DFT-PBEsol predicts that Mg4VO5(001) (I4/m, #87) (t_film = 8.5 Å) (remark: not the ground state) has a maximum site-projected spin moment of 2.261 μ_B.
DFT-r2SCAN predicts that SrCaPtAu (F-43m, #216) has a lattice parameter a of 7.288 Å, a ρ of 8.918 g/cm^3, a mean nearest-neighbour (NN) spacing of 3.156 Å and a minimum distance between any two atoms of 3.156 Å.
DFT-r2SCAN predicts that Ti6SiC2 (P-6, #174) has an E_form of -0.58 eV/atom.
DFT-r2SCAN gives zirconium replacing lanthanum (ZrLa) in La2Pd4GaAl3 (C222, #21) (site fraction 1/6) a lattice parameter a of 6.068 Å, a cell length b of 6.308 Å, a lattice constant c of 10.05 Å, a ⟨d_NN⟩ (dopant site, 18-fold coordination) of 3.328 Å and a change in cell volume per atom of -2.288 %.
DFT-r2SCAN predicts that ordered Si0.5Sn0.5(10-10) (P-3m1, #164) (d_slab = 3.7 Å, hydrogen termination) has an ionization potential of 5.03 eV.
DFT-r2SCAN predicts that Hf substituting for Sc in ScAlGe (P4/nmm) (1 in 8) has a lattice parameter a of 3.860 Å, a lattice constant c of 7.206 Å, a ⟨d_NN⟩ (dopant site, 9-fold coordination) of 2.885 Å and a change in cell volume per atom of -0.162 %.
HISS gives HfCo4As2(100) (P42/mnm, #136) (t_film = 3.5 Å) a net magnetization of 1.12 μ_B/atom.
r2SCAN+D3(BJ) gives a 2D form of InGaSe3 (C2/m, #12) (2 monolayers) an electron affinity (EA) of 5.01 eV.
DFT-HSE06 gives TbAu2Si2 (I4/mmm, #139) (remark: doubtful: the run may have ended in a false, metastable or unconverged electronic or spin state) a density of states N(E) averaged over approximately E_F ± 0.4 eV of 0.673 states/eV per atom and a spin polarisation near the Fermi level of -67.11 %.
DFT-PBEsol gives CrCo5(100) (C2/m, #12) (t_film = 7.3 Å) (remark: doubtful) a net magnetization of 0.89 μ_B/atom.
mBEEF predicts that the neutral scandium vacancy (VSc) (next to 1 Au, 3 S and 2 Se) in Sc4AuSeS2 (P2/m, #10) (32 atoms per supercell) has a density of states N(E) averaged over approximately E_F ± 0.4 eV of 0.529 states/eV per atom.
RS-DDH gives chalcopyrite AgInS2 (I-42d) a theoretical max. energy gap near E_F of 1.497 eV and a theoretical gap between the highest occupied and lowest unoccupied levels of 1.497 eV. As measured, it has a band gap of 1.9 eV (chalcopyrite, direct, at unspecified low temperature, electroreflectance).
PBEsol+SOC gives copper replacing magnesium (CuMg) in ilmenite-type MgGeO3 (site fraction 1/8) a total spin magnetic moment of the cell of 0.996 μ_B, a maximum site-projected spin moment of 0.615 μ_B and a maximum absolute m_orb over all atomic sites of 0.089 μ_B.
vdW-DF2 gives YAg9Bi2 (P-1, #2) a density of states N(E) averaged over approximately E_F ± 0.4 eV of 0.433 states/eV per atom.
MACE-MPA-0 (machine-learned potential) gives Yb2O2S (P-3m1, #164) (remark: doubtful: it relaxed to a cell whose proportions differ from the given one's by over 8%) a mean atomic volume of 18.2 Å3/atom.
DFT-HSE06 gives tetragonal perovskite KMnF3 (I4/mcm, #140) (remark: not the ground state) a maximum site-projected spin moment of 4.651 μ_B. As measured, KMnF3 (Pnma) has an ordered moment of 4.8 μB (for Mn, give or take 0.2, at 10 K, by neutron diffraction, on a powder).